Calculated properties

lithium hydride (Fm-3m), -3% biaxial strain in the (111) plane, other dimensions held | DFT (PBEsol) | total (electronic + ionic) dielectric constant 13.0; vs observed: unstrained LiH (Fm-3m): static permittivity 12.9 (298 K, lithium-7 isotope)
Ni3Au3Sn2 (R-3m), +1.5% biaxial strain in the (11-20) plane, other dimensions held | PET-OMat-S (machine-learned potential) | energy relative to the unstrained structure 5.162 meV atom⁻¹ | mean in-plane stress (negative in compression) 3.206 GPa
NiAs-type MoN (P63/mmc), +1.5% biaxial strain in the (0001) plane, other dimensions held | PBE+rVV10L | DOS near E_F (about ±0.2 eV) 0.497 states/eV per atom | ⟨v_F⟩ 6.678 10⁵ m/s | energy relative to the unstrained structure 10.25 meV atom⁻¹ | mean in-plane stress (negative in compression) 11.07 GPa
Hf2VN3 (hafnium vanadium nitride) (P-3m1) | MACE-MPA-0 (machine-learned potential) | V/N 10.7 Å³/atom
ordered Sc0.6In0.4N (R-3m) | DFT (PBEsol) | formation energy -1.18 eV per atom
aluminum phosphide (R-3m), on the lattice of GaP | DFT (PBE) (remark: doubtful) | mean electronic dielectric constant ε_∞ 11.49; vs observed: unstrained AlP (F-43m): electronic permittivity 7.54
LiGaC (lithium gallium carbide) (F-43m) | DFT (PBEsol) (remark: doubtful) | V/N 10.3 Å³/atom
RePdAs (rhenium palladium arsenide) (P31m), on the lattice of MnPdAs | DFT (PBE) | DOS near E_F (about ±0.2 eV) 0.908 states/eV per atom
ordered GaP0.5As0.5 (Pm), Pm order with 44% unlike pairs | HSE06@PBE | calculated band gap E_g 1.92 eV; vs observed: GaP0.5As0.5 (alloy, F-43m): band gap 2.0 eV (300 K)
TaZrRuN3 (tantalum zirconium ruthenium nitride) (P-6) | DFT (PBEsol) | a-axis length 5.153 angstrom | lattice parameter c 2.950 angstrom | theoretical density 10.16 g/cc | mean nearest-neighbor separation 2.112 angstrom
Ti3VO8 (P-4m2), +1.6% uniaxial strain along [001] | LDA+U | magnetic moment per atom 0.08 μ_B/atom
palladium ditelluride (P-3m1), on the lattice of NiTe2 | DFT (PBE) | DOS near E_F (about ±0.2 eV) 0.485 states/eV per atom
ordered Ge1.5Si1.5N4 (P-6), -1.5% biaxial strain in the (0001) plane | PET-OMAD-S (machine-learned potential) | energy relative to the unstrained structure 7.184 meV atom⁻¹ | mean in-plane stress (negative in compression) -6.792 GPa
ordered BaTe0.25Se0.75 (Pm-3m) | MACE-MPA-0 (machine-learned potential) | longitudinal wave velocity of the polycrystalline aggregate 3.619 km s⁻¹ | transverse elastic wave velocity in the polycrystal 2.091 km s⁻¹ | elastic Debye temperature θ_D 203.8 K
Si3C5, two-dimensional (2D) nanosheet, +0.8% biaxial strain in its plane | DFT (r2SCAN) | calculated band gap E_g 0.97 eV
Pb2NbSnSe6 (P4/mmm) | DFT (PBE) | formation energy -0.22 eV per atom
ordered Si2.5Ge0.5N4 (Pm), +1.5% biaxial strain in the (001) plane | DFT (PBE) | average electron effective mass 0.45 m₀
ZnGeSi2P4 (I-4) | DFT (PBEsol) | theoretical density 3.456 g/cc | mean nearest-neighbor separation 2.289 angstrom | a-axis length 5.691 angstrom | lattice parameter c 9.438 angstrom | average distance from the Zn site to its 4 nearest neighbors 2.388 angstrom
W-Cu-Al compound W2CuAl5 (P4/mmm), -0.8% biaxial strain in the (110) plane | PET-MAD-S 1.6 (machine-learned potential) | V/N 14.3 Å³/atom
ordered Ba0.5Sr0.5TiO3 (Fm-3m), +1.5% biaxial strain in the (111) plane | MACE-MPA-0 (machine-learned potential) | V/N 13.0 Å³/atom
wurtzite zinc selenide (P63mc), +1.6% uniaxial strain along [0001] | DFT (LDA) | energy relative to the unstrained structure 1.765 meV atom⁻¹ | σ (uniaxial, tension positive) 1.584 GPa
ordered CuIn0.5Ga0.5O2 (P-3m1) | PBE+U | average electron effective mass 0.34 m₀
half-Heusler PtTiGe, -0.8% biaxial strain in the (001) plane | PBE+SOC (remark: doubtful) | average electron effective mass 0.49 m₀
ordered Ge0.5Si0.5O2 (C2), C2 order with 38% unlike pairs | HSE06@PBE | calculated band gap E_g 5.79 eV
Fe-Co-Ni compound FeCoNi (Imm2) | DFT (LDA) | DOS near E_F (about ±0.2 eV) 1.095 states/eV per atom | ⟨v_F⟩ 2.568 10⁵ m/s | spin polarisation of the electronic states near the Fermi level -72.22 % | maximum site-projected spin moment 2.653 μ_B
CuAlTi2O6 (copper aluminum titanium oxide) (R3) | r2SCAN+D3(BJ)-ATM (remark: doubtful) | mean electronic dielectric constant ε_∞ 8.217 | directionally averaged long-wavelength refractive index 2.867
Hg3Cd3SeTe5 (Cm), +1% uniaxial strain along [100] | DFT (PBEsol) | first-shell Cd bond distance (max.) 2.832 angstrom | average lateral strain -0.346 %
LiVTe2 (R-3m) | PET-OMat-S (machine-learned potential) | bulk elastic modulus 33 GPa
ordered Hf0.75Ti0.25N (Pm-3m), on the lattice of Hf3ZrN4 | TPSS | DOS near E_F (about ±0.2 eV) 0.404 states/eV per atom
SnBaN2C2S2Cl2 (Pm) | HSE06@PBE (remark: doubtful: the step to a band edge, which was taken from another method's bands, may not hold here) | calculated band gap E_g 3.39 eV
GaAl2P3 (gallium aluminum phosphide) (I-4m2) | DFT (r2SCAN) | V/N 20.4 Å³/atom
ordered AlP0.5As0.5 (P-4m2), -2.4% biaxial strain in the (001) plane | DFT (PBE) | V/N 21.6 Å³/atom